DFT results

orthorhombic LaYAl2O6 (Imm2), -1.5% strain applied along the [001] axis by SevenNet-0 (machine-learned potential) -> volume per atom 11 Å3/atom
Ru2IrNiSi8 (P2/m), +1% biaxial strain in the (001) plane, other dimensions held by DFT (r2SCAN) -> average DOS within approximately ±0.4 eV of the Fermi level 0.405 states/eV per atom, strain energy per atom 3.019 meV per atom, half-trace of the in-plane stress tensor (compression negative) 3.447 GPa
AgCuPdAl (F-43m), on the lattice of AgCuPdSn by DFT (PBEsol) -> average DOS within approximately ±0.2 eV of the Fermi level 0.355 states/eV per atom, average electron speed at the Fermi level 10.32 10⁵ m/s, polycrystalline shear modulus in the Voigt-Reuss-Hill approximation 16.09 GPa, polycrystalline Young's modulus (Hill) 45.14 GPa, elastic tensor component C11 79.30 GPa, elastic tensor component C12 76.92 GPa
cubic SnSiO4 (F-43m) by PW91 -> electron band mass 0.51 m_e
monoclinic GaAlO3 (Cm), +3% biaxial strain parallel to (100) by PET-OMat-S (machine-learned potential) -> strain energy per atom 14.09 meV per atom, half-trace of the in-plane stress tensor (compression negative) 7.008 GPa
trigonal HfZrMoN3 (P3m1), -2.4% biaxial strain parallel to (0001) by DFT-LDA -> (0001) out-of-plane strain 1.794 %
tetragonal Sn2CO2 (I-4m2) by DFT (r2SCAN) -> theoretical energy band gap 0.5 eV
La2MoFePb2 (P-4m2) by SevenNet-0 (machine-learned potential) -> formation energy per atom 0.0 eV/atom
monoclinic HfTi2SiO8 (Pm), -1.5% strain applied along the [010] axis by DFT-LDA -> strain energy per atom 2.818 meV per atom, uniaxial normal stress (compression negative) -6.056 GPa
CuPt-ordered In2PAs, +2% biaxial strain parallel to (0001) by DFT (PBEsol) -> lattice parameter a 4.308 Å, length of lattice vector c 20.44 Å, density ρ 5.088 g/cc, average nearest-neighbor distance 2.583 Å, smallest first-neighbour distance of indium 2.550 Å, longest In–neighbour distance in the first coordination sphere 2.634 Å
SnSi2CGe2 (Imm2) by DFT (PBE) -> average DOS within approximately ±0.2 eV of the Fermi level 0.017 states/eV per atom
tetragonal LiGaO2 (P4/mmm) by MS2 (remark: doubtful: it includes the strain energy of another functional's geometry) -> ΔE vs. R-3m order 152.6 meV per atom
fluorite-type CuAl2 (Fm-3m) by EAM (force field) -> volume per atom 17 Å3/atom [measured: CuAl2 (I4/mcm): volume 14.96 Å³/atom (diffraction)]
cubic CuNi4GaSe8 (F-43m), ε_biax = +1.5% in the (110) plane, all other strains zero by DFT (r2SCAN) -> average DOS within approximately ±0.4 eV of the Fermi level 0.583 states/eV per atom
hexagonal TiO (P63/mmc) by DFT (r2SCAN) -> average DOS within approximately ±0.2 eV of the Fermi level 0.123 states/eV per atom
Li2CaSiO4 (I-42m), at 5 GPa by DFT (PBE) -> electron band mass 0.50 m_e